Calculated properties

At the DFT (r2SCAN) level, orthorhombic MgSiN2 (Pna21) (+0.8% biaxial strain in the (001) plane) shows an E_strained − E_unstrained of 1.756 meV per atom and a mean in-plane normal stress in the tension-positive convention of 3.274 GPa. According to DFT (LDA), Li5AgCu4 (Cmmm, no. 65) (-0.75% uniaxial strain along [100]) has a density of states within about 0.2 eV of the Fermi energy of 0.298 states/eV per atom. According to rVV10, ordered SnS0.25Se1.75 (P3m1, no. 156) (on the lattice of Pt4SSe7) has a density of states within about 0.4 eV of the Fermi energy of 0.286 states/eV per atom. At the DFT (r2SCAN) level, AlAgZn (P-6m2, no. 187) shows a mean atomic volume of 16.2 Å³ per atom. At the hybrid DFT (HSE06) level, CsNO2 (C2) (remark: doubtful) shows an average electron effective mass of 3.86 m_e. At the TASK level, ordered Sn0.5Ge0.25Si0.25 (R3m, no. 160) shows a calculated minimum vertical band gap of 0.476 eV. According to DFT-PBEsol, Ta3CN2 (Ima2, no. 46) has a mean atomic volume of 11.5 Å³ per atom. According to DFT (LDA), HfO2 (Pmn21) (+1.12% shear strain between [100] and [010]) has an E_strained − E_unstrained of 0.438 meV per atom and a τ_shear of 1.161 GPa. According to PET-OMAD-S (machine-learned potential), ordered W0.5Mo0.5 (Cmmm, no. 65) (remark: without LO-TO splitting) has a maximum zone-center phonon frequency (no LO-TO splitting) of 237 cm^-1. At the hybrid DFT (HSE06) level, InBPSb (Pmm2, no. 25) shows a density of states within about 0.2 eV of the Fermi energy of 0.185 states/eV per atom. According to hybrid DFT (HSE06), RhPt2Sn (P4/mmm, no. 123) (+2.4% uniaxial strain along [110]) has a density of states within about 0.2 eV of the Fermi energy of 0.492 states/eV per atom, a Fermi-surface average of vF of 3.476 10⁵ m/s, an E_strained − E_unstrained of 6.467 meV per atom and a σ_uniaxial (tensile > 0) of 5.362 GPa. At the DFT-PBEsol level, rock-salt GaN (-3% biaxial strain in the (111) plane, other dimensions held) (remark: without LO-TO splitting) shows a maximum zone-center phonon frequency (no LO-TO splitting) of 320 cm^-1. As measured, unstrained GaN (F-43m) has a highest zone-centre phonon of 552 cm⁻¹. At the AK13 level, LiBC4As4 (P-43m, no. 215) shows a calculated minimum vertical band gap of 3.249 eV. According to HISS, PtNb2S4Se2 (C2/m, no. 12) has a density of states within about 0.2 eV of the Fermi energy of 0.116 states/eV per atom. At the rVV10 level, AuSBr (P-1, no. 2) shows a mean atomic volume of 25.9 Å³ per atom. At the PET-OMat-S (machine-learned potential) level, SrCaIr2Fe2Si4 (C222) (on the lattice of SrCaIr2Fe2Ge4) (remark: without LO-TO splitting) shows a maximum zone-center phonon frequency (no LO-TO splitting) of 429 cm^-1.